We ran r²SCAN on TiIr6Al5 (Immm) and found that its g(E_F) is 0.25 per eV per atom.
We ran r²SCAN on CuAg2Zn3 (Cmmm) and found that its mean Bader charge on copper atoms is -0.19 e, its mean Bader charge on silver atoms is -0.29 e and its mean Bader charge on zinc atoms is 0.25 e.
When IrI4 (C2/m) is calculated with r2SCAN+rVV10, the ΔE_f is -0.10 eV atom⁻¹.
We ran r²SCAN on AgIr4S8 (C2/m) and found that its reflectivity (450 nm) is 40 %, its reflectivity (550 nm) is 35 %, its reflectivity (633 nm) is 36 % and its reflectivity (650 nm) is 36 %.
We ran r²SCAN on CaLaON (R3m) and found that its calculated E_g is 2.14 eV.
When URuS3 (Pnma) is calculated with r²SCAN, the C44 is 29.5 GPa, the C55 is 87.9 GPa and the C66 is 67.8 GPa.
We ran r2SCAN + spin-orbit coupling on ZrVCl6 (P-31c) and found that its anisotropy constant K is -0.015 MJ/m³ and its magnetocrystalline anisotropy (MCA) is -0.018 meV per magnetic atom.
We ran r²SCAN on TiTa3Mn4 (P4/mmm) and found that its C_abs/V of a small sphere in water (400–700 nm) is 6.8 μm²/μm³ and its C_abs/V of a small sphere in water (700–1350 nm) is 3.3 μm²/μm³.
When Ta4Pd3Te16 (C2/m) is calculated with HSE, the calculated E_g is 0.00 eV. Experimentally, Ta4Pd3Te16 (C2/m) has a band gap of 0 eV (metallic, no gap).
We ran r²SCAN on double perovskite Ba2HoTaO6 and found that its principal EFG component V_zz at the Ba site is 0.00 ×10²¹ V/m², its principal EFG component V_zz at the Ho site is 0.00 ×10²¹ V/m², its principal EFG component V_zz at the Ta site is 0.00 ×10²¹ V/m², its principal EFG component V_zz at the O site is -0.86 ×10²¹ V/m², its EFG asymmetry parameter η at the O site is 0.00 and its magnitude of the O quadrupole coupling constant is 0.534 MHz.
We ran r²SCAN on KNpO2(CO3) (P6_3/mmc) and found that its conduction-band effective mass is 45.00 mₑ.
We ran r²SCAN on Ac2Au4ZnSi3 (P-4m2) and found that its PDOS(E_F) of actinium 6d orbitals per eV per atom of Ac is 0.62, its PDOS(E_F) of actinium 5f orbitals per eV per atom of Ac is 0.12, its PDOS(E_F) of gold 5d orbitals per eV per atom of Au is 0.098, its PDOS(E_F) of zinc 3d orbitals per eV per atom of Zn is 0.008 and its PDOS(E_F) of silicon 3p orbitals per eV per atom of Si is 0.32.
We ran HSE on La3ScTe6 (Pnnm) and found that its calculated direct gap E_g^dir is 0.33 eV.
When RbLi2AcSb2 (P-3m1) is calculated with r2SCAN+rVV10, the ΔE_f is -0.97 eV atom⁻¹.
When Sc3IrGa2AlGe2 (Amm2) is calculated with r²SCAN, the bulk modulus K is 114 GPa.
We ran r²SCAN on NaAgPuS3 (P21/m) and found that its ΔE_f is -1.32 eV atom⁻¹.